DFT results

When parascandolaite (potassium magnesium trifluoride) (+3.6% biaxial strain parallel to (001)) is calculated with PBEsol+D3(BJ), the lowest optical phonon at the zone centre (negative if imaginary) is 127.7 cm⁻¹, the mean electronic relative permittivity is 2.103, the long-wavelength refractive index (mean over directions) is 1.450 and the birefringence (extraordinary less ordinary index) is -0.006. When unstrained KMgF3 (Pm-3m) is measured, the electronic permittivity is 1.85 (single crystal, infrared reflectivity at room temperature) and the refractive index is 1.392 (at 589 nm).
We ran MACE-MPA-0 (machine-learned potential) on hexagonal PtCoSSe [P-6m2] (remark: not the ground state) and found that its lowest optical phonon at the zone centre (negative if imaginary) is -65.36 cm⁻¹.
We ran PET-OMat-S (machine-learned potential) on orthorhombic ordered Mo0.5W0.5N [Pmm2] and found that its lowest optical phonon at the zone centre (negative if imaginary) is 123.1 cm⁻¹.
We ran Tersoff (force field) on orthorhombic ordered Si0.5Ge0.5 [Ama2] (+1.6% uniaxial deformation along [100], cell otherwise fixed) and found that its lowest optical phonon at the zone centre (negative if imaginary) is 123.7 cm⁻¹.
When monoclinic Ni3IrGeSi3 [Pm] is calculated with PET-OMat-S (machine-learned potential), the lowest optical phonon at the zone centre (negative if imaginary) is 107.2 cm⁻¹.
When cubic Laves phase lanthanum dialuminide [Fd-3m] is calculated with PW91, the lowest optical phonon at the zone centre (negative if imaginary) is 104.6 cm⁻¹.
We ran PET-OMat-S (machine-learned potential) on a 2D slab of nickel(II) chloride (NiCl2) (in-plane εxx = εyy = -1.2%) and found that its lowest optical phonon at the zone centre (negative if imaginary) is 160.7 cm⁻¹.
When KNaGeF6 [F-43m] (-0.5% biaxial strain in the (001) plane) is calculated with PET-MAD-S 1.6+D3(BJ) (machine-learned potential), the lowest optical phonon at the zone centre (negative if imaginary) is 35.65 cm⁻¹.
We ran PET-OMat-S (machine-learned potential) on tetragonal platinum dialuminide (PtAl2) [I4/mmm] (-1% biaxial strain parallel to (001)) and found that its lowest optical phonon at the zone centre (negative if imaginary) is 157.0 cm⁻¹.
When InAlN2 [Pmc21] (+1.6% biaxial strain in the (001) plane) is calculated with GGA-PBE, the lowest optical phonon at the zone centre (negative if imaginary) is 94.65 cm⁻¹.
We ran PET-OMat-S (machine-learned potential) on cubic Al2CoRu [Fm-3m] (-2.4% uniaxial deformation along [111]) and found that its lowest optical phonon at the zone centre (negative if imaginary) is 209.8 cm⁻¹.
We ran GGA-PBEsol on trigonal B2NAs [P3m1] (in the unit cell of B2NP) and found that its lowest optical phonon at the zone centre (negative if imaginary) is 158.5 cm⁻¹.
We ran GGA-PBE on germanium-II and found that its lowest optical phonon at the zone centre (negative if imaginary) is 67.84 cm⁻¹.
We ran PET-OMat-S (machine-learned potential) on triclinic IrMnB2P2 [P1] (remark: doubtful: this method may have relaxed the cell to another structure than the given one) and found that its lowest optical phonon at the zone centre (negative if imaginary) is 135.2 cm⁻¹.
We ran vdW-DF-cx on rhombohedral ordered Mg0.5Hg0.5S [R3m] (+1.5% biaxial strain parallel to (0001)) and found that its lowest optical phonon at the zone centre (negative if imaginary) is 45.21 cm⁻¹.
When trigonal GaAuSe2 [P3m1] is calculated with MACE-MPA-0 (machine-learned potential), the lowest optical phonon at the zone centre (negative if imaginary) is 26.42 cm⁻¹.
We ran r2SCAN meta-GGA on B2 MgSc [Pm-3m] (+1% uniaxial strain along [110]) and found that its lowest optical phonon at the zone centre (negative if imaginary) is 265.5 cm⁻¹.
We ran MEAM (force field) on titanium mononitride (TiN) (biaxially strained by +3% in the (110) plane, cell otherwise fixed) and found that its lowest optical phonon at the zone centre (negative if imaginary) is 463.0 cm⁻¹.
When tetragonal Al2Ga [I4/mmm] (at a pressure of 2.5 GPa) is calculated with GGA-PBEsol, the lowest optical phonon at the zone centre (negative if imaginary) is 95.49 cm⁻¹.
We ran GGA-PBEsol on trigonal InBSb2 [P3m1] and found that its lowest optical phonon at the zone centre (negative if imaginary) is 25.59 cm⁻¹.
We ran MACE-MPA-0 (machine-learned potential) on MgCdZn2S4 [P3m1] and found that its lowest optical phonon at the zone centre (negative if imaginary) is 42.99 cm⁻¹.
We ran MACE-MPA-0 (machine-learned potential) on hexagonal ordered NbSe0.5S0.5 [P-6m2] and found that its lowest optical phonon at the zone centre (negative if imaginary) is 122.4 cm⁻¹.
We ran GGA-PBE on HgZnSiTe4 [I-4] and found that its lowest optical phonon at the zone centre (negative if imaginary) is 38.53 cm⁻¹.
When rhombohedral GaIn3SbP3 [R3m] (-0.5% biaxial strain parallel to (0001)) is calculated with PET-OMAD-S (machine-learned potential), the lowest optical phonon at the zone centre (negative if imaginary) is 50.27 cm⁻¹.
When rhombohedral yttrium orthoaluminate (YAlO3) [R32] is calculated with MACE-MPA-0 (machine-learned potential), the lowest optical phonon at the zone centre (negative if imaginary) is 129.1 cm⁻¹.
When rhombohedral Nb2TaC3 [R32] (+3% uniaxial deformation along [0001], cell otherwise fixed) is calculated with PET-MAD-S 1.6 (machine-learned potential), the lowest optical phonon at the zone centre (negative if imaginary) is 123.6 cm⁻¹.
We ran PW91 on tetragonal platinum monosulfide (PtS) [P42/mmc] (+2% biaxial strain parallel to (001)) and found that its lowest optical phonon at the zone centre (negative if imaginary) is 103.0 cm⁻¹.
We ran PBEsol+D3(BJ) on rhombohedral Bi2Te2S [R-3m] and found that its lowest optical phonon at the zone centre (negative if imaginary) is 46.53 cm⁻¹.
When orthorhombic Cd2Hg2SeSTe2 [Pmm2] is calculated with PET-OMAD-S (machine-learned potential), the lowest optical phonon at the zone centre (negative if imaginary) is 15.06 cm⁻¹.
When SnSiO4 [C2221] (+2.4% uniaxial strain along [100]) is calculated with GGA-PBE, the lowest optical phonon at the zone centre (negative if imaginary) is 46.11 cm⁻¹, the mean electronic relative permittivity is 2.693 and the long-wavelength refractive index (mean over directions) is 1.641.
We ran MACE-MPA-0 (machine-learned potential) on tetragonal SnTiPb2O6 [P4mm] and found that its lowest optical phonon at the zone centre (negative if imaginary) is -92.94 cm⁻¹.
We ran SevenNet-0 (machine-learned potential) on tetragonal Al2CuNi [P4/mmm] (remark: doubtful: it relaxed to a cell whose proportions differ from the given one's by over 8%) and found that its lowest optical phonon at the zone centre (negative if imaginary) is 69.42 cm⁻¹.